DFT results

With HSE06, we obtain for LaRh2Si2N (I4/mmm) (remark: without LO-TO splitting) a maximum zone-center phonon frequency (no LO-TO splitting) of 985 cm^-1.
With EV93, we obtain for La2ScAlO6 (R-3, #148) (remark: doubtful) an electron effective mass m* of 4.67 m_0.
Calculations on ordered Ba1.5Sr0.5AuO2Br (Cm, #8) with r²SCAN yield a mass density of 5.929 g/cm3, a mean nearest-neighbour distance of 2.395 angstrom, a lattice parameter a of 19.98 angstrom, a unit cell dimension b of 4.264 angstrom, a unit-cell parameter c of 7.405 angstrom and a ∠(a, c) of the conventional cell of 97.18 °.
Calculations on Au2ZnGeTe4 (I-4, #82) with PET-OMat-S (machine-learned potential) yield a formation energy per atom of -0.16 eV per atom.
With vdW-DF2, we obtain for Rb4KAgTe2H2 (I4/mmm, #139) a formation energy per atom of -0.67 eV per atom.
With PBEsol, we obtain for ScZn2 (P-3m1, #164) a DOS near E_F (about ±0.2 eV) of 0.571 states/eV per atom, a free-carrier plasma energy averaged over all directions of 4.423 eV, an intraband plasma frequency ω_p (E ∥ ab) of 4.089 eV, a c-axis Drude plasma frequency of 5.025 eV, a direction-averaged resistivity scaling figure of merit (ρ_0λ) of 12.06 10⁻¹⁶ Ω m² and a ρλ figure of merit for basal-plane transport of 13.59 10⁻¹⁶ Ω m².
Calculations on ordered Ba1.5Sr0.5HfSe2S2 (P1, #1) with PBEsol yield a static relative permittivity of 10.8.
Calculations on Sc2HfN (Immm, #71) (-1.2% biaxial strain parallel to (001)) with HSE06 yield a volume per atom of 17.9 Å3/atom.
With HSE06, we obtain for Ag2PbCdCl6 (R3) a lattice parameter a of 6.997 angstrom, a unit-cell parameter c of 18.81 angstrom, a mass density of 4.673 g/cm3 and a mean nearest-neighbour distance of 2.676 angstrom.
With r²SCAN, we obtain for B4AsP3 (Cm, #8) (remark: doubtful) an electron effective mass m* of 0.34 m_0.
Experiment gives CuAlO2 (P63/mmc) a volume of 9.99 Å³/atom (diffraction). Calculations on 2H-CuAlO2 (P63/mmc) with HSE06 yield a volume per atom of 10.0 Å3/atom.
With PBEsol, we obtain for RbAgSi2 (P4/mmm, #123) a softest optical mode frequency at q = 0 (negative if unstable) of 27.58 cm^-1.
With MACE-MPA-0 (machine-learned potential), we obtain for SiGe (P-4m2) (+3% uniaxial strain along [100], other dimensions held) a ΔE vs. the undeformed cell of 8.425 meV/atom and a uniaxial normal stress (compression negative) of 3.992 GPa.
Calculations on ordered AlP0.4As0.6 (I-4m2, #119) with r²SCAN yield a formation energy per atom of -0.67 eV per atom.
With r²SCAN, we obtain for Sc2Ti2O7 (C2/m, #12) a mean distance between the titanium site and the 4 closest atoms of 1.837 angstrom.
With PBEsol, we obtain for Co3NiSi8 (Pm-3m) (+4.5% biaxial strain in the (110) plane) a DOS near E_F (about ±0.4 eV) of 0.314 states/eV per atom, a ΔE vs. the undeformed cell of 43.54 meV/atom and an average in-plane stress (σ_xx + σ_yy)/2 (tensile > 0) of 10.39 GPa.
Calculations on HfMoNi2Ge4 (P4mm, #99) with HSE06 yield a computed bandgap of 0.00 eV.
Calculations on ordered Mg0.25Hg0.75Se0.25Te0.75 (Cm, #8) with PBEsol yield a VRH shear modulus G of 12.42 GPa, an aggregate Young's modulus Y (VRH) of 33.82 GPa, a highest Γ-point phonon frequency of the simulation cell of 260.6 cm^-1, a Voigt-Reuss-Hill Poisson ratio ν_VRH of 0.362, a longitudinal acoustic velocity (polycrystalline average) of 2.886 km/s and a polycrystalline transverse sound velocity of 1.342 km/s.
With HSE06, we obtain for Sc2InYN4 (Cmmm, #65) a computed bandgap of 1.84 eV.
With HISS, we obtain for Sc3MgAg2 (P4/mmm, #123) a computed bandgap of 0.00 eV.
Calculations on Ag3P11 (Cm, #8) with PBEsol (remark: doubtful) yield an average high-frequency dielectric constant of 12.97 and a directionally averaged long-wavelength refractive index of 3.601.
Calculations on MgGeP2 (P-4m2, #115) with PBEsol on HSE06 bands+SOC yield a μ_n (directional avg., T = 300 K) of 958.3 cm² V⁻¹ s⁻¹, a basal-plane component of the electron mobility tensor at 300 K of 975.0 cm² V⁻¹ s⁻¹, an electron mobility along the c axis at 300 K of 924.9 cm² V⁻¹ s⁻¹, an electron mobility parallel to the applied stress at 300 K of 975.0 cm² V⁻¹ s⁻¹, an electron mobility μ_e at 300 K averaged over directions normal to the stress axis of 949.9 cm² V⁻¹ s⁻¹ and a μ_h (300 K, directional average) of 66.32 cm² V⁻¹ s⁻¹.
Calculations on In2BAl2N5 (R3m, #160) with HSE06 yield a computed min. direct gap of 1.906 eV.
Calculations on LaScIr (P4/nmm) with PET-MAD-S 1.6 (machine-learned potential) (remark: doubtful: it relaxed to a cell whose proportions differ from the given one's by over 8%) yield a c44 of 1.56 GPa and a Voigt-Reuss-Hill Poisson ratio ν_VRH of 0.445.
With PET-OMAD-S (machine-learned potential), we obtain for ordered Mg0.5Zn0.5SnP1.5Sb0.5 (P1, #1) a volume per atom of 25.4 Å3/atom.
Calculations on NbMo6 (R-3m, #166) with LDA yield a DOS near E_F (about ±0.2 eV) of 0.531 states/eV per atom.
With r²SCAN, we obtain for HfZr2C2 (R-3m) a bulk resistivity × MFP, c direction of 35.41 10⁻¹⁶ Ω m².
With PBEsol, we obtain for RbSr2TlI6 (R3, #146) a hole effective mass (harmonic mean over directions) of 1.885 m_0, a VRH shear modulus G of 4.01 GPa, an aggregate Young's modulus Y (VRH) of 11.06 GPa, a c11 of 22.20 GPa, a c12 of 15.20 GPa and a c13 of 12.60 GPa.
As measured, unstrained Sc2Se3 (Fddd) has a band gap of 2.13 eV. Calculations on Sc2Se3 (Immm, #71) (ε_[010] = +0.5%, uniaxial) with r²SCAN yield a computed min. direct gap of 1.591 eV.
Calculations on Sr2CuAg (P4/mmm, #123) with r²SCAN yield a volume per atom of 28.0 Å3/atom.
With r²SCAN, we obtain for Z-phase TaCrN (P4/nmm, #129) (-0.5% biaxial strain parallel to (100)) a volume per atom of 11.0 Å3/atom.
Calculations on ordered Sn0.5Ge1.5C (P3m1, #156) (+1.6% biaxial strain parallel to (0001)) with HSE06 yield a DOS near E_F (about ±0.2 eV) of 0.075 states/eV per atom, a ΔE vs. the undeformed cell of 6.688 meV/atom and an average in-plane stress (σ_xx + σ_yy)/2 (tensile > 0) of 3.878 GPa.